Calculated properties

With rigid-ion Morse (force field), we obtain for ZrSnO₄ (Cmmm) (-2% (010) biaxial strain) a volume of 12.0 Å³ per atom.
Calculations on Ti₃WSi₄ (Pmmm) with MACE-MPA-0 (machine-learned potential) yield a volume of 14.6 Å³ per atom.
With rSCAN, we obtain for face-centered cubic platinum a volume of 15.4 Å³ per atom. In experiments on it, the volume is 15.08 Å³/atom (diffraction).
Calculations on Cu₃PTe₄ (I4̄2m) (-2% (100) biaxial strain) with MACE-MPA-0 (machine-learned potential) yield a volume of 25.9 Å³ per atom.
With LDA, we obtain for Sn₂SSe (Pmm2) a volume of 24.6 Å³ per atom.
With PBEsol, we obtain for YBi₂ (Cmce) a volume of 29.3 Å³ per atom.
With PBE, we obtain for CrCdTe₂ (R3m) a volume of 33.2 Å³ per atom.
With r²SCAN, we obtain for Pb₂Si₆CGe₇ (P3m1) a volume of 22.0 Å³ per atom.